Calculated properties

Compound & Symmetry & Case & Functional & Remark & Result & experiment \\
\hline
Pb$_4$S$_2$SeTe & - & free-standing 2D crystal & HSE06 & doubtful & EA 2.8 eV & - \\
MgCdSSe & R3m & - & PBEsol & - & lowest Γ-point phonon frequency excluding acoustic modes (imaginary reported as negative) 46.03 cm^-1; ⟨ε$_∞$⟩ 5.475; orientationally averaged refractive index in the long-wavelength limit 2.340 & - \\
GePbCSn & Pmm2 & - & PBE & - & formation energy 0.8 eV atom⁻¹ & - \\
CuInSe$_2$ & P$\bar{4}$m2 & - & rSCAN & - & volume 25 Å³ per atom & CuInSe2 (I-42d): volume = 24.26 Å³/atom (diffraction) \\
ordered Si$_{0.375}$Ge$_{0.625}$ & Pmm2 & biaxial ε$_∥$ = -0.75%, (100) plane & r²SCAN & - & lowest Γ-point phonon frequency excluding acoustic modes (imaginary reported as negative) 89.29 cm^-1 & - \\
CaMn2Sb2 & P-3m1 & -0.8% biaxial strain in the (0001) plane & r²SCAN & - & volume 26 Å³ per atom & - \\
CoFePt$_2$Ni$_4$ & Pmmm & - & TPSS & - & near-Fermi-level density of states (DOS, window half-width ≈ 0.2 eV) 1.017 states/eV per atom; degree of spin polarisation around E$_F$ -65.83 %; largest local spin magnetic moment μ$_{spin}$ 3.007 μ_B & - \\
ordered CdS$_{0.75}$Se$_{0.25}$ & Pmm2 & biaxial ε$_∥$ = -0.8%, (001) plane & PBE & - & cell length a 4.204 Å; b 8.413 Å; lattice parameter c 6.055 Å; volumetric mass density 4.845 g/cm³; nearest-neighbor distance averaged over all atoms 2.576 Å; minimum distance from Cd to its nearest neighbors 2.561 Å & - \\
CsSb$_2$Se$_6$ & Fd$\bar{3}$m & external pressure of 1.5 GPa & PBE & - & cell length a 13.38 Å; volumetric mass density 4.712 g/cm³; nearest-neighbor distance averaged over all atoms 2.798 Å; minimum distance from Se to its nearest neighbors 2.677 Å; distance from selenium to the furthest atom in its first coordination sphere 2.677 Å; dilatation ΔV/V -4.523 % & - \\
GaS & R$\bar{3}$m & (0001)-plane biaxial strain: +2.4%, cell clamped out of plane & SevenNet-0+D3(BJ) (machine-learned potential) & without LO-TO splitting & highest-frequency Γ mode without LO–TO splitting 321 cm^-1 & GaS (3R rhombohedral R-3m): highest zone-centre phonon = 362 cm⁻¹ (film, Raman) \\
SnSi4CGe4 & R3m & - & GFN1-xTB (tight binding) & - & volume 21 Å³ per atom & - \\
TiW & Cmmm & - & PET-MAD-S 1.6 (machine-learned potential) & - & lowest Γ-point phonon frequency excluding acoustic modes (imaginary reported as negative) 141.2 cm^-1 & - \\